DFT results

compound  space group  case  lab value  theory  remark  result
Hf3ZrC4  R-3m  -  -  the Boltzmann equation for a metal (on r2SCAN's electron-phonon coupling, with PBEsol's spin-orbit correction)  -  r2SCAN electron mean free path at 300 K, including any spin-orbit correction 24.9 nm; phonon-limited electrical resistivity at 300 K 15.08 μΩ cm; 300 K resistivity of 8-nm-wide square nanowires from r2SCAN, corrected for spin-orbit interaction where applicable 57.4 μΩ cm; electron transport relaxation time τtr at 300 K (Drude model, r2SCAN, incl. any SOC correction) 29.0 fs; resistivity anisotropy ρ_max/ρ_min (r2SCAN, with any spin-orbit correction) 1.00; lowest principal value of ρe-ph at 300 K from r2SCAN with any correction for spin-orbit interaction 15.07 μΩ cm
TcAlGe  I4mm  -  -  DFT-HSE06  -  computed smallest direct gap 1.64 eV
AlTiSbO6  P42nm  -  -  DFT-r2SCAN  -  volume 10.3 Å³ per atom
Mg6(NO3)(OH)7F4  P2_1  -  -  r2SCAN+rVV10  -  modulus of elasticity in shear 26 GPa; modulus of elasticity 67 GPa
epsilon-Ti2N  P42/mnm  (110) surface  -  DFT-r2SCAN  -  γ_surf 2.52 J/m2
WMo3Se8  P63/mmc  temperature: 300  -  Boltzmann equation in r2SCAN+rVV10  relaxed again to a volume 10% larger than its try's  isotropic average of the lattice thermal conductivity tensor at 300 K (Boltzmann transport, r2SCAN meta-GGA) 27.32 W/(m·K); mean relative phonon linewidth at 300 K (dispersion-corrected r2SCAN) 0.3 %; proportion of κL due to wave-like phonon tunnelling at 300 K (Boltzmann equation, r2SCAN) 0.55 %
NiPtS2Br2  R-3m  -  -  r2SCAN+rVV10  the magnetic order is undecided  net magnetic moment μ 0.33 Bohr magnetons per atom
InAlP2  I212121  -  Al0.5In0.5P (alloy, F-43m): smallest direct gap 2.69 eV (film, 5 K)  DFT-r2SCAN  -  computed smallest direct gap 1.98 eV
Na6Cu3Ti2GeO12  C2/m  -  -  r2SCAN+U  -  K0 115 GPa
MgBeTe2  Pna2_1  (010)-oriented surface  -  DFT-r2SCAN  -  γ_surf 0.33 J/m2
TiNbC2  R-3m  spin-orbit: if heavy  -  isotropic Eliashberg theory in r2SCAN  -  r2SCAN superconducting transition temperature from isotropic Eliashberg theory including any spin-orbit correction 5.0 K
Lu2AsTe  R-3m  (10-17)-oriented surface  -  r2SCAN+rVV10  -  γ_surf 0.99 J/m2
TaW4SiB2  I4/mcm  -  -  DFT-r2SCAN  -  volume 12.8 Å³ per atom
HfTaCAs  P-6m2  -  -  DFT-PBEsol  -  enthalpy of formation -0.88 eV per atom
Si11As4  F-43m  wavelength: 850, thickness: 600, diameter: 5, bias: 1.2, gap: HSE06, bands: hse06, electron mobility: 1000, hole mobility: 120  -  HSE06, with r2SCAN's spin-orbit correction  with an input set by hand  computed energy gap of the photodiode's absorbing layer 1.04 eV
ZrCoGe  Pnma  (101) surface  -  DFT-r2SCAN  -  γ_surf 1.72 J/m2
CuSiB6  P2_1/c  no spin  -  DFT-HSE06  -  computed electronic band gap 1.52 eV
Cu4Ge9O20  I4_1/a  -  -  r2SCAN+U  -  computed smallest direct gap 1.01 eV
RbIrNbO6  Cm  (111)-oriented surface  -  DFT-r2SCAN  may be polar  γ_surf 0.72 J/m2
W3N2  R-3m  (10-11)-oriented surface  -  DFT-r2SCAN  -  γ_surf 2.22 J/m2
Hf2AsN2  R-3m  -  -  vdW-DF3-opt2  -  computed electronic band gap 0.00 eV
Ca3AlO  Pm-3m  -  -  DFT-r2SCAN  -  computed electronic band gap 0.00 eV
nitryl fluoride (NO2F)  Aea2  -  -  r2SCAN+rVV10  -  net magnetic moment μ 0.00 Bohr magnetons per atom
BaSiC  F-43m  -  -  DFT-r2SCAN  -  largest local moment 0.16 μB; μ0M 0.08 T; magnitude of the spin polarisation P at the Fermi energy 97 %; energy by which FM order is favored over the best competing order 27 meV per magnetic atom
AgCuCdAlSe4  I-4  -  -  r2SCAN+rVV10, for the best-conducting or the mean polarisation  -  first plasmon energy Ep (best-conducting or mean polarisation) 1.42 eV
Pb2Mn2Si2O9  Pca2_1  -  -  r2SCAN+U  -  largest local moment 3.33 μB; μ0M 0.00 T; energy by which FM order is favored over the best competing order -3 meV per magnetic atom
Mg2VO3  I4/mmm  -  -  DFT-r2SCAN  -  largest local moment 2.12 μB; μ0M 0.00 T; energy by which FM order is favored over the best competing order -253 meV per magnetic atom
MgBe3Te4  I-42m  temperature: 300  -  DFT-r2SCAN  -  largest principal value of the r2SCAN BTE lattice thermal conductivity tensor at 300 K 19.62 W/(m·K); average lattice thermal conductivity κL at 300 K without isotope scattering (Boltzmann transport equation, r2SCAN) 21.82 W/(m·K); τ_4ph⁻¹/τ_tot⁻¹ for heat-carrying modes (r2SCAN-BTE, T = 300 K) 8.2 %; Λ50 at 300 K (phonon BTE, r2SCAN) 115.8 nm; lattice contribution to the thermal conductivity along a at 300 K (Boltzmann transport, r2SCAN functional) 19.62 W/(m·K); phonon thermal conductivity along b at 300 K from r²SCAN Boltzmann transport calculations 19.62 W/(m·K)
HfSnO4  Cmmm  temperature: 300  -  Boltzmann equation in PET-MAD, on a structure that the potential relaxed and DFT didn't  -  average κL at 300 K (MLIP, BTE) 31.97 W/(m·K); lattice contribution to the thermal conductivity at 300 K, maximum over all directions (Boltzmann transport, machine-learnt potential) 44.67 W/(m·K); lowest principal lattice thermal conductivity (LTC) at 300 K from a phonon BTE calculation with a machine learning potential (MLP) 24.67 W/(m·K); κL anisotropy (max/min) at 300 K from the phonon BTE with an ML potential 1.81; MLIP-BTE average κ_lat at 300 K with no isotope scattering 32.62 W/(m·K); phonon ⟨Γ/ω⟩ at 300 K (MLIP, BTE) 1.04 %
NaTiPdAgBi2  I212121  -  -  DFT-r2SCAN  -  computed smallest direct gap 0.29 eV
GeSO4  Pnma  -  -  DFT-HSE06  -  computed smallest direct gap 6.11 eV; computed band gap including spin-orbit coupling 6.03 eV
K2AsP  P2_12_12_1  -  -  r2SCAN+rVV10  -  K0 22 GPa